Calculated properties

- VWIn in P3m1: DFT (LDA) V/N 15.8 Å3/atom
- Al3Ga in Pm-3m: DFT (r2SCAN) ρ 3.877 g/cm3, mean nearest-neighbor separation 2.836 angstrom, lattice parameter along the a axis 4.011 angstrom, average distance from the Al site to its 12 nearest neighbors 2.836 angstrom
- cubic lead zirconium oxide in Pm-3m: DFT (LDA) E_f -2.85 eV per atom
- orthorhombic Ca4TeSF4 in Cmmm, uniaxially strained by +2.4% along [010], zero transverse strain: DFT (PBEsol) median of the energy distribution of optical transitions 5.580 eV, E(ε) − E(0) 3.103 meV atom⁻¹, applied uniaxial stress (σ > 0 for tension) 2.663 GPa
- ZrPdCuIn in F-43m, on the lattice of TiPdCuIn: PET-OMat-S (machine-learned potential) Hill shear modulus 50.47 GPa, VRH Young's modulus 138.6 GPa, elastic constant C11 210.0 GPa, elastic constant C12 166.9 GPa, elastic constant C44 88.18 GPa, Poisson's ratio (Voigt–Reuss–Hill average) 0.373
- monoclinic YCuSTe in P21/c, +1.5% shear, axes [010] and [100]: hybrid DFT (HSE06) theoretical electronic band gap 1.18 eV
- tetragonal AgCdSbS4 in I-4, same cell size and shape as AgCdPS4: DFT (r2SCAN) electron effective mass m* 0.31 m_e
- tetragonal Sn2ZrO4 in P42/mbc: MACE-MPA-0 (machine-learned potential) elastic constant C44 20.55 GPa, Poisson's ratio (Voigt–Reuss–Hill average) 0.366
- H4MnAs3NS6 in R3: DFT (r2SCAN) V/N 18.3 Å3/atom [observed: volume = 17.63 Å³/atom (93 K, diffraction)]
- orthorhombic In2Ga3AlAs6 in C222, ε_biax = +1.5% in the (001) plane: hybrid DFT (HSE06) longest Al–neighbour distance in the first coordination sphere 2.477 angstrom, ε_zz (z normal to the (001) plane) -1.434 %
- cubic WMn4Al in F-43m: HSE03 (remark: doubtful) Poisson's ratio (Voigt–Reuss–Hill average) 0.227, speed of sound (longitudinal, polycrystalline) 4.845 km/s, aggregate shear-wave velocity V_S 2.878 km/s, θ_D from the mean sound velocity 375.7 K
- SrMnZnP in P4/nmm: DFT (PBEsol) V/N 19.6 Å3/atom